DFT results

* triclinic PtSe2Br6 [P-1]: rVV10 unit-cell parameter c 8.902 Å, mass per unit volume 4.976 g/cm^3, nearest-neighbor distance averaged over all atoms 2.428 Å
* rhombohedral Au8SF6 [R-3]: r2SCAN (remark: doubtful: two programs disagree under PBEsol) unit-cell parameter c 9.839 Å
* BaLaS2F [P4/nmm], +0.5% biaxial strain in the (100) plane: HSE06 unit-cell parameter c 14.76 Å, mass per unit volume 4.540 g/cm^3, nearest-neighbor distance averaged over all atoms 2.693 Å, shortest La–X distance (X in the first shell) 2.595 Å, largest La–ligand distance in the first coordination shell 2.595 Å, ε_⊥ (normal to the (100) plane) -0.334 %
* tetragonal LiCuInAlTe4 [I-4], ε_[110] = +2%, uniaxial: r2SCAN unit-cell parameter c 12.37 Å, mass per unit volume 4.950 g/cm^3, nearest-neighbor distance averaged over all atoms 2.658 Å, shortest Cu–X distance (X in the first shell) 2.608 Å, largest Cu–ligand distance in the first coordination shell 2.630 Å, average transverse strain -0.546 %
* trigonal HgSiSbH [P3m1]: r²SCAN+rVV10 (remark: doubtful: two programs disagree under rev-vdW-DF2) unit-cell parameter c 7.693 Å
* tetragonal CdO [I4/m], ε_[100] = +2.4%, uniaxial: HSE06 unit-cell parameter c 3.718 Å, mass per unit volume 5.498 g/cm^3, nearest-neighbor distance averaged over all atoms 2.127 Å, shortest Cd–X distance (X in the first shell) 2.122 Å, largest Cd–ligand distance in the first coordination shell 2.243 Å, average transverse strain -1.043 % [experiment: unstrained CdO (rock-salt, Fm-3m): density 8.2 g/cm³]
* tetragonal Na2WO4 [I-42m]: r2SCAN (remark: doubtful: two programs disagree under PBEsol) unit-cell parameter c 8.299 Å
* rhombohedral AlBNAs [R3m], -3% isotropic strain within the (11-20) plane: r2SCAN unit-cell parameter c 15.77 Å, mass per unit volume 4.460 g/cm^3, nearest-neighbor distance averaged over all atoms 1.763 Å, shortest Al–X distance (X in the first shell) 1.907 Å, largest Al–ligand distance in the first coordination shell 1.933 Å, ε_⊥ (normal to the (11-20) plane) 1.203 %
* Janus SnSSe [P3m1], +3% uniaxial strain along [11-20]: r²SCAN+D3(BJ) (remark: doubtful: two programs disagree under rev-vdW-DF2) unit-cell parameter c 6.026 Å
* ZnPbF6 [R-3], +1% uniaxial strain along [1-100]: HSE06 unit-cell parameter c 14.14 Å, mass per unit volume 5.260 g/cm^3, nearest-neighbor distance averaged over all atoms 2.035 Å, shortest Pb–X distance (X in the first shell) 2.064 Å, largest Pb–ligand distance in the first coordination shell 2.064 Å, average transverse strain -0.044 % [experiment: unstrained ZnPbF6 (R-3): a = 5.21, c = 14.15 Å]
* AgCuZnSiSe4 [I-4], +0.5% biaxial strain in the (100) plane: HSE06 unit-cell parameter c 11.76 Å, mass per unit volume 5.235 g/cm^3, nearest-neighbor distance averaged over all atoms 2.385 Å, shortest Si–X distance (X in the first shell) 2.300 Å, largest Si–ligand distance in the first coordination shell 2.301 Å, ε_⊥ (normal to the (100) plane) -0.630 %
* rhombohedral Lu2C3N6 [R32], +1.5% isotropic strain within the (10-10) plane: r2SCAN unit-cell parameter c 15.15 Å, mass per unit volume 4.649 g/cm^3, nearest-neighbor distance averaged over all atoms 1.416 Å, shortest N–X distance (X in the first shell) 1.224 Å, largest N–ligand distance in the first coordination shell 1.224 Å, ε_⊥ (normal to the (10-10) plane) -2.301 % [experiment: unstrained Lu2C3N6 (R32): a = 6.273, c = 14.681 Å (293 K, diffraction)]
* trigonal Pb4SiGe3 [P3m1], -2.25% isotropic strain within the (10-10) plane: r2SCAN unit-cell parameter c 14.32 Å, mass per unit volume 7.339 g/cm^3, nearest-neighbor distance averaged over all atoms 2.626 Å, shortest Ge–X distance (X in the first shell) 2.401 Å, largest Ge–ligand distance in the first coordination shell 2.724 Å, ε_⊥ (normal to the (10-10) plane) 1.498 %
* ilmenite-type LiNbO3 [R-3], +1% isotropic strain within the (11-20) plane: HSE06 unit-cell parameter c 14.43 Å, mass per unit volume 4.345 g/cm^3, nearest-neighbor distance averaged over all atoms 1.927 Å, shortest O–X distance (X in the first shell) 1.871 Å, largest O–ligand distance in the first coordination shell 2.305 Å, ε_⊥ (normal to the (11-20) plane) -0.594 % [experiment: unstrained LiNbO3 (R-3): a = 5.212, c = 14.356 Å (diffraction); unstrained LiNbO3 (ilmenite, R3c): density 4.628 g/cm³ (single crystal)]
* Sc4SiSe3 [I4/mmm], -2% uniaxial strain along [100]: r2SCAN unit-cell parameter c 11.05 Å, mass per unit volume 4.584 g/cm^3, nearest-neighbor distance averaged over all atoms 2.650 Å, shortest Si–X distance (X in the first shell) 2.613 Å, largest Si–ligand distance in the first coordination shell 2.731 Å, average transverse strain 0.290 %
* hexagonal RbCdCl3 [P63/mmc], -1.5% isotropic strain within the (10-10) plane: HSE06 unit-cell parameter c 6.463 Å, mass per unit volume 3.412 g/cm^3, nearest-neighbor distance averaged over all atoms 2.823 Å, shortest Cl–X distance (X in the first shell) 2.628 Å, largest Cl–ligand distance in the first coordination shell 2.639 Å, ε_⊥ (normal to the (10-10) plane) 0.936 %